Formula	Symmetry	System	Method	Result	measured
α-cristobalite O2Si	-	-	HSE06	theoretical band gap 7.51 eV	O2Si (phase not stated): band gap 9.0 eV (300 K)
tetragonal Dy2NiSb4	P-4m2	-	r2SCAN+rVV10	bulk modulus 80 GPa	-
rhombohedral GaLaSe2	R-3m	-	HSE06	theoretical least direct gap 2.12 eV; theoretical band gap with spin-orbit coupling 1.39 eV	-
TiIrBe4	F-43m	-	r2SCAN	shear modulus 153 GPa; Young's modulus 363 GPa	-
orthorhombic Bi6Ca4O13	Amm2	F at an interstitial site	r2SCAN, against HSE06's band edges	defect's donor level, below the conduction-band bottom 1.94 eV; defect's acceptor level, above the valence-band top 0.96 eV; defect's deepest level, from the nearer band edge 0.96 eV	-
orthorhombic Ba5Nb2O10	Cmc2_1	-	HSE06	net magnetic moment 0.00 μB/atom	-
tetragonal Ba24Ge7O40Re	I-4m2	-	r2SCANh	density 6.15 g/cm³; energy above competing phases 22 meV/atom	-
tetragonal Ce2O2Te	I4/mmm	-	r2SCAN	volume 21.6 Å³/atom	volume 21.38 Å³/atom (diffraction)
double perovskite Ba2MnMoO6	Fm-3m	-	r2SCAN	density 6.32 g/cm³; energy above competing phases -17 meV/atom; cohesive energy 5.68 eV/atom	-
orthorhombic CdCu2Se2SnTe2	Fmm2	-	derived from HSE06, and from the study of doping limits (r2SCAN+rVV10, against HSE06's band edges)	span between the two doping limits 0.46 eV	-
tetragonal TeZr3	I-4	-	r2SCAN	net magnetic moment 0.00 μB/atom	-
trigonal O15Sr5Ta4	P-3c1	-	HSE06	theoretical least direct gap 4.96 eV	O15Sr5Ta4 (P-3m1): band gap 4.51 eV (powder, optical absorption)
triclinic Ba7KO32W8	P1	-	B3LYP	theoretical band gap 2.01 eV	-
monoclinic BiKO2	C2/c	-	DD-r2SCANH with spin-orbit coupling	theoretical band gap 3.62 eV	-
hexagonal Ga3Hf5	P6_3/mcm	(11-22) surface plane	the study of adsorption in HSE06+D4 (starting from r2SCAN's structures)	adsorption energy of H by HSE06+D4 -1.50 eV	-
hexagonal C2GaV3	P6_3/mmc	-	r2SCAN	shear modulus 152 GPa; Young's modulus 369 GPa	-
Cu15Si4-type Ge4Li15	-	(1 1 0) surface plane	r2SCAN	adsorption energy of H2O by r2SCAN -1.10 eV; adsorption energy of NH3 by r2SCAN -0.75 eV; adsorption energy of H2O less that of NH3 by r2SCAN -0.35 eV	-
tetragonal IrLa16Si11	P-4	(2 1 1) surface plane	r2SCAN	surface energy 0.96 J/m2	-
Y2Ir2Ga	C2/c	(010) surface	r2SCAN	surface energy 1.42 J/m2	-
Sc2Ir5GaB2	P4/mbm	-	r2SCAN	net magnetic moment 0.00 μB/atom	-
MgNiMn3O8	R-3m	-	r2SCAN+U	bulk modulus 118 GPa	-
Ca5Si2	C2/c	no spin	r2SCAN	formation energy -0.42 eV/atom	-
Gd2HfO5	Cmcm	-	HSE06	formation energy -3.58 eV/atom	-
orthorhombic La3SiSn	Cmmm	-	r2SCAN+rVV10	shear modulus 31 GPa; Young's modulus 78 GPa	-